Simulation summary

## corundum-type Ti2O3 (R-3c), (0001) surface, 9.3 Å film
DFT (PBEsol) results
mean density of states in a window of roughly ±0.2 eV centred on E_F: 1.007 states/eV per atom

## CuPt-ordered Ga2PAs (R3m), (11-20) surface, 7.8 Å film
DFT (PBE) results
electron affinity χ: 3.97 eV

## Zn4CdS4Se (#8)
Stillinger-Weber (force field) results
bulk elastic modulus: 75 GPa

## Zn4Se2STe (#25)
Stillinger-Weber (force field) results
Debye temperature from elastic constants: 305.1 K

## (101)-oriented C16 Al2Cu surface, 5.6 Å film
optB88-vdW results
mean density of states in a window of roughly ±0.2 eV centred on E_F: 0.339 states/eV per atom

## Si3C2Ge (#119), C-site B (BC), 1 in 10
PET-MAD-S 1.6 (machine-learned potential) results
substitution energy: -0.20 eV

## monoclinic InSe
PBE+D3(BJ) results
ΔE_f: -0.49 eV atom⁻¹
experiment: InSe (phase not stated): formation enthalpy -118 kJ/mol (powder, 298.15 K, uncertainty 13 kJ/mol, auxiliary data not documented, oxygen combustion calorimetry)

## PdAuPb8 (#21)
PET-MAD-S 1.6 (machine-learned potential) results
Debye temperature from elastic constants: 103.3 K

## Pt2Mo-type VNi2 (#71)
MACE-MPA-0 (machine-learned potential) results
atomic volume: 11.6 Å³ per atom
experiment: volume 11.57 Å³/atom (diffraction)

## SiC (I4/mmm), B substituting for C, under +2% of biaxial strain in the (001) plane, 1 in 16
DFT (PBEsol) results
lattice constant a: 2.912 Å
lattice parameter c: 4.023 Å
average distance from the dopant site to its 6 nearest neighbors: 2.072 Å
relative change in volume per atom: 0.880 %

## Si4Ge3C (#215), neutral vacant C site (VC), 32-atom cell
GFN1-xTB (tight binding) results
mean density of states in a window of roughly ±0.4 eV centred on E_F: 0.349 states/eV per atom

## zinc-blende BP (F-43m), (110) surface, 11.3 Å film
WC results
electron affinity χ: 5.15 eV